Calculated properties

ordered Ge0.5Si0.5O2 (space group R-3), gap: G0W0 / G0W0 from r²SCAN / calculated smallest direct gap from G₀W₀, neglecting the electron–hole interaction 9.10 eV
Zr2PTe (space group P6_3/mmc), ISPIN = 1 / r2SCAN meta-GGA / density 6.55 g/cm³ / energy of cohesion 5.63 eV atom⁻¹ / DOS at EF 0.38 per eV per atom
Tl4PbTe3 (space group I4/mcm) / r²SCAN+rVV10 / ΔEf -0.39 eV atom⁻¹
LiCoF4 (space group Cmmm), ISPIN = 1 / r²SCAN+U / ΔEf -2.44 eV atom⁻¹
HfGeSe (space group P4/nmm) / r2SCAN meta-GGA / ΔEf -1.04 eV atom⁻¹
Ti4As3 (space group I-43d) / r2SCAN meta-GGA / calculated Eg 0.00 eV
D022 VAl3 (space group I4/mmm) / r2SCAN meta-GGA / root mean square Fermi velocity 1.95 10⁵ m/s
MgGa2 (space group I4_1/amd) / r²SCAN, from the optical spectrum / intraband plasma frequency 7.85 eV
AgSbS2 (space group Fd-3m) / an optimally tuned hybrid (PBE-based, with a spin-orbit correction) / calculated lowest direct band gap minus fundamental band gap from the optimally tuned hybrid 0.88 eV
CaWO4 (space group I41/a) / r2SCAN meta-GGA / average volume per atom 13.0 Å³/atom [expt.: volume = 13.03 Å³/atom (diffraction)]
BaBi2S4 (space group Pnma) / G0W0 with spin-orbit coupling / calculated Eg 1.41 eV
Bi2InSe4I (space group R3m) / r²SCAN+rVV10 / ΔEf -0.51 eV atom⁻¹
Li3VS4 (space group P-43m) / the Bethe-Salpeter equation (on r²SCAN's bands) / total oscillator strength f_tot of the first bright exciton 0.36 per nm³ / exciton singlet–triplet splitting 254.8 meV / Bethe-Salpeter binding energy Eb of the first singlet exciton 1.966 eV / splitting between the lowest singlet and the lowest bright exciton 284 meV
CsPd5BiS2 (space group P4/mmm) / DFT (PBEsol) / magnetic moment per atom 0.00 Bohr magnetons per atom
RaSiCl6 (space group R-3m) / r2SCAN meta-GGA / density 3.76 g/cm³ / signed distance to the hull of all other phases (positive above) 172 meV per atom / energy of cohesion 3.54 eV atom⁻¹
InNbS2 (space group P-6m2) / DFT (PBEsol) / bulk resistivity at room temperature 55.6 uOhm cm